We ran r2SCAN meta-GGA on TiTa₂W₃Ru₃Sn (P4/nmm) and found that its energy of formation is -0.4 eV per atom.
We ran r2SCAN meta-GGA on V3NiB5 (Cmcm) and found that its energy of formation is -0.7 eV per atom.
We ran PBE0 on Ba3Si6O6(CN2)3N4 (P3) and found that its energy of formation is -1.6 eV per atom.
When Nb₃Te₄ (P6₃/m) is calculated with r2SCAN+rVV10, the energy of formation is -0.6 eV per atom.
We ran r2SCAN meta-GGA on MnNi2Pt (P4/mmm) and found that its energy of formation is -0.4 eV per atom.
We ran r2SCAN meta-GGA on Cr4TiMoN6 (Pmmn) and found that its energy of formation is -1.0 eV per atom.
When normal spinel magnesium indium sulfide is calculated with HSE06 hybrid DFT, the energy of formation is -1.0 eV per atom.
We ran r2SCAN meta-GGA on MoPt₂ (C2/m) (nonmagnetic calculation) and found that its energy of formation is -0.4 eV per atom.
When CsGaTe2 (I4/mcm) is calculated with r2SCAN+rVV10, the energy of formation is -0.9 eV per atom.
When MgZn4Se5 (P3m1) is calculated with HSE06 hybrid DFT, the energy of formation is -1.0 eV per atom.
We ran r2SCAN meta-GGA on Ba2PbTiO6 (P4mm) and found that its energy of formation is -2.7 eV per atom.
Experimentally, WO3 (P21/c) has a formation enthalpy of -842.9 kJ/mol. We ran HSEsol on WO₃ (tungsten trioxide) (Pcc2) and found that its energy of formation is -2.1 eV per atom.
We ran r2SCAN meta-GGA on Ti₃SiB₄ (P6̄m2) and found that its energy of formation is -1.0 eV per atom.
When MgHfTaN3 (P-6m2) is calculated with r2SCAN meta-GGA, the energy of formation is -1.5 eV per atom.
We ran r2SCAN meta-GGA on HfTaO3N (Amm2) and found that its energy of formation is -2.9 eV per atom.
When NdRhSe3 (P21/m) is calculated with r2SCAN meta-GGA, the energy of formation is -1.2 eV per atom.
When Sc₂Mg₆N (P3̄1m) is calculated with r2SCAN meta-GGA, the energy of formation is -0.5 eV per atom.
When Cu₂Ti₂GeO₈ (C2/m) is calculated with r2SCAN+U, the energy of formation is -2.1 eV per atom.
When Sc₅CN₄ (I4/m) is calculated with r2SCAN meta-GGA, the energy of formation is -1.8 eV per atom.
As measured, TiSi (Pnma) has a formation enthalpy of -39.2 kcal/mol (orthorhombic). We ran r2SCAN meta-GGA on B27 titanium monosilicide and found that its energy of formation is -0.8 eV per atom.
When LiSn₂N₃ (Cmc2₁) is calculated with r2SCAN meta-GGA, the energy of formation is -0.1 eV per atom.
We ran r2SCAN meta-GGA on TmTa5B12 (Pmmm) and found that its energy of formation is -0.7 eV per atom.
When LaOTe (P4/nmm) is calculated with DFT-LDA, the energy of formation is -2.5 eV per atom.
When Hf2ON2 (P-3c1) is calculated with HSE06 hybrid DFT, the energy of formation is -2.2 eV per atom.